Simulation summary

PBEsol predicts that triclinic ZnAl2SeTe3 (space group P1) (-0.75% uniaxial strain along [001]) has an average volume per atom of 28 A^3/atom.
r2SCAN+D3(BJ) gives cubic Cs2AgAlCl6 (cesium silver aluminum chloride) (space group Fm-3m) an average volume per atom of 26 A^3/atom.
PET-OMat-S+D3(BJ) (machine-learned potential) gives monoclinic Cd2Sn2NAs3 (space group C2) an average volume per atom of 24 A^3/atom.
PBEsol gives LiScIrSb (space group F-43m) an average volume per atom of 16 A^3/atom.
vdW-DF3-opt2 gives monoclinic Ba3Zn2P4 (barium zinc phosphide) (space group C2/m) an average volume per atom of 25 A^3/atom.
PET-MAD-S 1.6 (machine-learned potential) predicts that monoclinic Ba-Cu-Au compound Ba8CuAu3 (space group C2/m) has an average volume per atom of 41 A^3/atom.
PET-OMAD-S (machine-learned potential) gives tetragonal Cu3Sc3SiSe8 (space group P-4) (-1.2% biaxial strain in the (001) plane) an average volume per atom of 24 A^3/atom.
r2SCAN+D3(BJ) gives rhombohedral NbSn2S6 (niobium tin sulfide) (space group R-3) an average volume per atom of 23 A^3/atom.
r²SCAN predicts that trigonal CGe5Si2 (space group P3m1) has an average volume per atom of 19 A^3/atom.
HSE06 gives Sc2Ag3 (space group I4/mmm) (at 2.5 GPa) an average volume per atom of 19 A^3/atom.
PBEsol predicts that monoclinic ordered AlP0.4Sb0.2As0.4 (space group C2) has an average volume per atom of 23 A^3/atom.
HSE06 gives tetragonal Mg-Ni-Ga compound MgNiGa (space group I4mm) an average volume per atom of 15 A^3/atom.
PET-MAD-S 1.6 (machine-learned potential) predicts that B6O (space group R-3m) has an average volume per atom of 7 A^3/atom. Experimentally, B6O (R-3m) has a volume of 7.37 Å³/atom (diffraction).
HISS predicts that LaZnAl2Si (space group Fmm2) has an average volume per atom of 19 A^3/atom.
r²SCAN gives rhombohedral Cu3VSe3Te (space group R3m) an average volume per atom of 23 A^3/atom.
r²SCAN gives trigonal SrBi2S6 (strontium bismuth sulfide) (space group P-31m) (+1% uniaxial strain along [1-100]) an average volume per atom of 28 A^3/atom.
r²SCAN predicts that trigonal barium arsenide (Ba3As2) (space group P-3m1) has an average volume per atom of 38 A^3/atom.
LDA predicts that hexagonal NbMoRuC (niobium molybdenum ruthenium carbide) (space group P-6m2) has an average volume per atom of 13 A^3/atom.
PET-OMat-S (machine-learned potential) gives hexagonal PtZn2Si (platinum zinc silicide) (space group P63/mmc) an average volume per atom of 16 A^3/atom.
PBEsol predicts that monoclinic Pt-Li compound Pt5Li (space group C2/m) has an average volume per atom of 14 A^3/atom.
HSE06 gives cubic Mg-Y-Al compound MgY2Al (space group Fm-3m) an average volume per atom of 25 A^3/atom.
PET-OMAD-S (machine-learned potential) predicts that Ag3BiTe4 (space group I-42m) has an average volume per atom of 33 A^3/atom.
r²SCAN predicts that hexagonal La-Ag-Cu-Ga compound LaAgCuGa3 (space group P-6m2) has an average volume per atom of 19 A^3/atom.
optB88-vdW gives orthorhombic LaBiSc2O6 (lanthanum bismuth scandium oxide) (space group Imm2) an average volume per atom of 13 A^3/atom.